Calculated properties

Q: What does mBEEF give for a neutral Mo vacancy (site 3 of 3) in WMo3N2 in P-4m2 (24-atom cell)?
A: The N(E) within ~0.4 eV of EF is 0.534 states/eV per atom.

Q: What does PBEsol give for spinel Sc2ZnO4?
A: The elastic stiffness constant C44 is 91.10 GPa and the νH is 0.295.

Q: What does r2SCAN give for P at the Se position (P_Se) (site 3 of 4) in ordered Cd0.75Hg0.25Se in Pm (25% P doping)?
A: The lattice parameter along the a axis is 7.094 Å, the b-axis lattice constant is 4.222 Å, the c is 7.452 Å, the avg. dopant–NN distance (4 neighbors) is 2.515 Å and the volume change per atom is -3.949 %.

Task: estimate the r²SCAN-L result for As substituting for Si (site 2 of 2) in Ca2AgSi3 in Fmmm (1 in 12).
Answer: N(E) within ~0.4 eV of EF 0.247 states/eV per atom

Q: What does r²SCAN+rVV10 give for Zr5Ni2 in C2/c?
A: The mean atomic volume is 20 Å³/atom.

Task: estimate the HSE06 result for Ti2NbAl3 in Cmmm.
Answer: N(E) within ~0.2 eV of EF 0.484 states/eV per atom

In experiments on SeO2 (P42/mbc), the volume is 14.65 Å³/atom (173 K, diffraction).
Q: What does HSE06+D3 give for selenium(IV) oxide in Pmc2_1?
A: The mean atomic volume is 15 Å³/atom.

Q: What does HSE06 give for Sr2CaYMg8Pt4 in Cm?
A: The mean atomic volume is 24 Å³/atom.

Task: estimate the r²SCAN+SOC result for a neutral W vacancy (site 1 of 3) in W3Mo in I4/mmm (32-atom cell, W-rich).
Answer: defect formation enthalpy ΔHf 3.6 eV

Task: estimate the HSE06 result for a neutral Ar interstitial defect (Ar_i) in KMg2Cd2As3 in R-3m (32-atom simulation cell).
Answer: calculated largest gap near EF 0.879 eV and calculated occupied-unoccupied gap 0.879 eV

Task: estimate the HSE06 result for InGaSSe in P2/m.
Answer: electron band mass 0.32 m_0

Q: What does HSE06 give for a neutral Y monovacancy (V_Y) (site 1 of 4) in ordered Y3Sc0.5Al0.5N4 in P2/m (32-atom simulation cell) (remark: doubtful: the moment doesn't fit the electron count, so bands are partly filled on this k-mesh)?
A: The calculated largest gap near EF is 0.862 eV, the calculated occupied-unoccupied gap is 0.000 eV, the net μ_spin per cell is 2.75 μB and the maximum local spin moment is 0.491 μB.

Q: What does HSE06 give for a neutral In monovacancy (V_In) in Pd3Au2In2 in R-3m (28-atom simulation cell)?
A: The N(E) within ~0.4 eV of EF is 0.304 states/eV per atom.

Q: What does LC-ωPBE give for In3Ga2P4As in I-4m2?
A: The calculated largest gap near EF is 6.105 eV and the calculated occupied-unoccupied gap is 6.105 eV.

Q: What does HSE12s give for Hg at the Au position (Hg_Au) in AuIn2 in Fm-3m (1 of 8 replaced)?
A: The N(E) within ~0.4 eV of EF is 0.290 states/eV per atom.

Q: What does r2SCAN give for Mg2Pt9Ga in P4/mmm?
A: The N(E) within ~0.4 eV of EF is 0.695 states/eV per atom.

Measurements on bulk HfO2 (monoclinic, P21/c) find a band gap of 5.54 eV (single crystal, optical measurement quoted from earlier work).
Q: What does sX-LDA give for the (100) surface of monoclinic HfO2 in P21/c (10.0 Å film)?
A: The calculated energy gap is 4.8 eV.

Q: What does BEEF-vdW give for Pb at the Bi position (Pb_Bi) in RhPdBi4 in P4/mmm (1 of 16 replaced)?
A: The N(E) within ~0.4 eV of EF is 0.514 states/eV per atom.

Q: What does EV93 give for MgZn2Se2Te in Imm2?
A: The calculated largest gap near EF is 1.818 eV and the calculated occupied-unoccupied gap is 1.818 eV.

Task: estimate the vdW-DF-cx result for SrRuPb2O6 in P21/c.
Answer: net magnetic moment μ 0.2 μB/atom

Q: What does PBEsol give for Nb4AlC2As in P-6m2 (remark: without LO-TO splitting)?
A: The maximum zone-center phonon frequency (no LO-TO splitting) is 638 1/cm.

Task: estimate the PBEsol result for a neutral Cr-on-S antisite defect (Cr_S) (next to 2 Cr, 1 Ga and 1 Mn) in Mn2Cr3GaS8 in R-3m (28-atom simulation cell).
Answer: net μ_spin per cell 0.000 μB and maximum local spin moment 3.954 μB

Task: estimate the PBEsol result for a neutral La monovacancy (V_La) in LaPt3Al2 in Cmcm (24-atom supercell, elemental reference states).
Answer: defect formation enthalpy ΔHf 4.8 eV

Task: estimate the HSE06 result for a (100)-oriented surface of ZrIn3 in I4/mmm (film 8.4 angstroms in thickness).
Answer: N(E) within ~0.2 eV of EF 0.611 states/eV per atom